Computed values

According to SevenNet-l3i5 (machine-learned potential), face-centered cubic cobalt has a bulk modulus K of 100 GPa. When it is measured, the bulk modulus is 182 GPa (300 K).
At the DFT (PBEsol) level, WRuSi [F-43m, no. 216] shows a bulk modulus K of 243 GPa.